{"formula": "InPd2Cu", "sg": "Fm-3m", "xc": "MS0", "N(E) within ~0.2 eV of E_F [states/eV per atom]": 0.405, "mean Fermi velocity ⟨v_F⟩ [10⁵ m/s]": 8.037}
{"formula": "SrCaMg₄Zn₂Sn₂", "sg": "Amm2, orthorhombic", "xc": "hybrid DFT (HSE06)", "average volume per atom [Å³ per atom]": 26}
{"formula": "MgZrTeO₆", "sg": "P312, trigonal", "case": "+1% biaxial strain in the (11-20) plane", "xc": "hybrid DFT (HSE06)", "calculated band-gap energy [eV]": 4.3}
{"formula": "Al₄Se₃S₃", "sg": "Cm, monoclinic", "case": "-0.5% uniaxial strain along [001]", "xc": "r2SCAN+D3(BJ)", "remark": "without LO-TO splitting", "top zone-centre optical mode [cm^-1]": 514}
{"formula": "ZrSiO₄", "sg": "I4̄m2, tetragonal", "xc": "DFT (PBEsol)", "average volume per atom [Å³ per atom]": 11, "experimental value": "ZrSiO4 (I41/amd): volume 10.99 Å³/atom (diffraction)"}
{"formula": "L12 Pt3In", "sg": "Pm-3m", "xc": "DFT (PBEsol)", "minimum optical phonon frequency ω_min at the Γ point (imaginary modes negative) [cm^-1]": 103.2, "electron-phonon coupling strength λ": 0.394, "mean free path of electrons at 300 K [nm]": 5.645}
{"formula": "YAgTe2", "sg": "P212121", "xc": "DFT (PBEsol)", "direction-averaged hole mass m_h (harmonic mean) [m0]": 0.396, "Hill shear modulus [GPa]": 21.42, "polycrystalline Young's modulus (Hill) [GPa]": 55.64, "Hill-averaged Poisson ratio": 0.299, "isotropic aggregate V_P [km s⁻¹]": 3.352}
{"formula": "BaLa2O4", "sg": "Fd-3m", "xc": "r2SCAN+D4", "ε_∞ (isotropic average)": 3.713, "n_avg (long-wavelength limit, mean over directions)": 1.927, "refractive index difference n_e − n_o": 0.000}
{"formula": "NdOs₂Al₂B", "sg": "P4/mmm, tetragonal", "xc": "PBEsol+SOC", "remark": "doubtful", "net magnetization [μB/atom]": 0.0}
{"formula": "ScYN2", "sg": "Pmmn", "case": "on the lattice of ScInN2", "xc": "DFT (r2SCAN)", "average distance from each atom to its closest neighbor [Å]": 2.239, "⟨d⟩ from the Y site to its 6 NNs [Å]": 2.331}
{"formula": "HfTaNbSi₆", "sg": "P2, monoclinic", "xc": "DFT (PBEsol)", "Debye characteristic temperature from elastic data [K]": 566.9}
{"formula": "Hf₂V₃Co", "sg": "R3̄m, rhombohedral", "case": "+1% uniaxial strain along [11-20]", "xc": "optPBE-vdW", "N(E) within ~0.2 eV of E_F [states/eV per atom]": 0.857, "E(ε) − E(0) [meV atom⁻¹]": 0.639, "longitudinal stress in uniaxial tension (+) or compression (−) [GPa]": 1.404}
{"formula": "TiSe₂", "sg": "Pbcn, orthorhombic", "case": "-2.4% biaxial strain in the (001) plane", "xc": "DFT (r2SCAN)", "unit-cell edge length a [Å]": 5.590, "b-axis lattice constant [Å]": 7.205, "length of lattice vector c [Å]": 6.361, "mass per unit volume [g cm⁻³]": 5.336, "average distance from each atom to its closest neighbor [Å]": 2.456, "minimum distance from Ti to its nearest neighbors [Å]": 2.456, "experimental value": "unstrained TiSe2 (hexagonal, P-3m1): density 5.26 g/cm³"}
{"formula": "AuCuZn", "sg": "P3m1, trigonal", "xc": "MACE-MPA-0 (machine-learned potential)", "minimum optical phonon frequency ω_min at the Γ point (imaginary modes negative) [cm^-1]": 46.03}
{"formula": "KAgCdSeS", "sg": "P1̄, triclinic", "xc": "PET-MAD-S 1.6+D3(BJ) (machine-learned potential)", "remark": "doubtful: the cell and its end members may not have kept one structure", "mixing enthalpy with respect to P2/c KAgCdSe₂ and P2/c KAgCdS₂ [meV atom⁻¹]": -0.685}
{"formula": "ZrPtSi2", "sg": "R-3m", "xc": "DFT (PBEsol)", "Debye characteristic temperature from elastic data [K]": 344.9}
{"formula": "YbNi₄Cd", "sg": "F4̄3m, cubic", "case": "-3% biaxial strain in the (111) plane", "xc": "DFT (r2SCAN)", "minimum optical phonon frequency ω_min at the Γ point (imaginary modes negative) [cm^-1]": 126.6}
{"formula": "Ag₂ZnPbSe₄", "sg": "I4̄2m, tetragonal", "case": "at 3 GPa", "xc": "hybrid DFT (HSE06)", "calculated band-gap energy [eV]": 0.0}
{"formula": "TiRhCu₂", "sg": "P4/mmm, tetragonal", "xc": "DFT (r2SCAN)", "phonon resistivity ρ_ph perpendicular to c at T = 300 K [μΩ cm]": 34.82, "phonon-limited resistivity along the c axis at 300 K [μΩ cm]": 75.40, "electron-phonon coupling strength λ": 0.448, "mean free path of electrons at 300 K [nm]": 2.812}
{"formula": "AlSb", "sg": "P4₂/mnm, tetragonal", "case": "-1% uniaxial strain along [110]", "xc": "DFT (r2SCAN)", "mean lateral strain ε_lat [%]": 0.306}
{"formula": "ZrPtPd₂", "sg": "Cmcm, orthorhombic", "xc": "hybrid DFT (HSE06)", "remark": "doubtful: it includes the strain energy of another functional's geometry", "ΔE_f [eV per atom]": -1.1}
{"formula": "Hf₃TiO₈", "sg": "C2/m, monoclinic", "xc": "DFT (PBEsol)", "average volume per atom [Å³ per atom]": 12}
{"formula": "La₂YInN", "sg": "P4/mmm, tetragonal", "xc": "DFT (PBEsol)", "average volume per atom [Å³ per atom]": 25}
{"formula": "AgGaSSe", "sg": "C2/m, monoclinic", "xc": "r2SCAN+rVV10", "⟨d⟩ from the Ag site to its 4 NNs [Å]": 2.690}
{"formula": "InGaAl₂N₄", "sg": "P4̄2m, tetragonal", "case": "+2% biaxial strain in the (001) plane, other dimensions held", "xc": "DFT (r2SCAN)", "E(ε) − E(0) [meV atom⁻¹]": 11.26, "mean in-plane stress σ_∥ (positive = tensile) [GPa]": 7.589}
{"formula": "In₃Al₂As₅", "sg": "R3m, rhombohedral", "case": "+3% uniaxial strain along [0001]", "xc": "vdW-DF3-opt1", "E(ε) − E(0) [meV atom⁻¹]": 7.056, "longitudinal stress in uniaxial tension (+) or compression (−) [GPa]": 2.946}
{"formula": "ZrTe2", "sg": "R-3m", "xc": "DFT-LDA", "remark": "without LO-TO splitting", "top zone-centre optical mode [cm^-1]": 218}
{"formula": "LiTlGeF₆", "sg": "P312, trigonal", "xc": "DFT (r2SCAN)", "mass per unit volume [g cm⁻³]": 4.776, "average distance from each atom to its closest neighbor [Å]": 1.940, "unit-cell edge length a [Å]": 5.126, "length of lattice vector c [Å]": 6.082, "⟨d⟩ from the Ge site to its 6 NNs [Å]": 1.807}
{"formula": "BeZnSe₂", "sg": "R3̄m, rhombohedral", "xc": "SG4", "minimum optical phonon frequency ω_min at the Γ point (imaginary modes negative) [cm^-1]": -36.49}
{"formula": "CaPbTe₂", "sg": "R3̄m, rhombohedral", "xc": "HISS", "calculated smallest direct gap [eV]": 2.244}
{"formula": "VPtGe", "sg": "P2₁/m, monoclinic", "xc": "PET-OMat-S (machine-learned potential)", "remark": "without LO-TO splitting", "top zone-centre optical mode [cm^-1]": 291}
{"formula": "IrCuGaAl", "sg": "Cmme, orthorhombic", "xc": "r2SCAN+SOC", "average volume per atom [Å³ per atom]": 13}